1. Cu3AsS4 (space group No. 215): r²SCAN volume per atom 18.2 Å3/atom; vs experiment: Cu3AsS4 (Pmn21): volume = 18.37 Å³/atom (diffraction)
2. chromium aluminium carbide MAX phase: GGA-PBEsol volume per atom 10.8 Å3/atom
3. Li2PdP2O7 (space group No. 74): HSE volume per atom 12.8 Å3/atom; vs experiment: volume = 11.42 Å³/atom (diffraction)
4. Fe5Pd7 (space group P4/mmm): r²SCAN volume per atom 13.9 Å3/atom
5. Hf7ZrO16 (space group P-1): r²SCAN volume per atom 11.6 Å3/atom
6. FeZrF6 (space group P-1): r2SCAN+U volume per atom 15.5 Å3/atom
7. SmPtGe2 (space group No. 71): r²SCAN volume per atom 19.8 Å3/atom
8. La8CdSn5 (space group No. 82): r2SCAN+rVV10 volume per atom 33.4 Å3/atom
9. Gd2Fe2I (space group No. 194): r²SCAN volume per atom 24.8 Å3/atom
10. K3Cr11S18 (space group C2/m): r²SCAN volume per atom 18.9 Å3/atom
11. Zr4Ir (space group No. 114): r²SCAN volume per atom 21.8 Å3/atom
12. Na2MnO3 (space group No. 12): r2SCAN+U volume per atom 10.3 Å3/atom
13. TcNi7 (space group Fm-3m): OFR2 volume per atom 10.9 Å3/atom
14. Cr3MnAl2 (space group No. 99): r²SCAN volume per atom 13.7 Å3/atom
15. Mg(BF4)F (space group No. 15): r2SCAN+rVV10 volume per atom 11.2 Å3/atom
16. indium trifluoride (space group No. 167): r²SCAN volume per atom 14.8 Å3/atom; vs experiment: volume = 15.19 Å³/atom (diffraction)
17. KSbO2 (space group C2/c): r²SCAN volume per atom 18.8 Å3/atom
18. CdAlSbTe (space group No. 160): r2SCAN+rVV10 volume per atom 31.7 Å3/atom
19. AgCdGaS3 (space group Cm): r2SCAN+rVV10 volume per atom 22.5 Å3/atom
20. BaGa2Te4 (space group No. 125): r2SCAN+rVV10 volume per atom 34.7 Å3/atom
21. LaBi3Ni4O12 (space group No. 1): r2SCAN+U volume per atom 11.8 Å3/atom
22. Dy2IrGa3 (space group P63/mmc): r²SCAN volume per atom 18.4 Å3/atom
23. Li3Cu2O4 (space group C2/m): r²SCAN volume per atom 9.7 Å3/atom; vs experiment: volume = 9.74 Å³/atom (diffraction)
24. Hf6Co16Si7 (space group No. 225): r²SCAN volume per atom 12.4 Å3/atom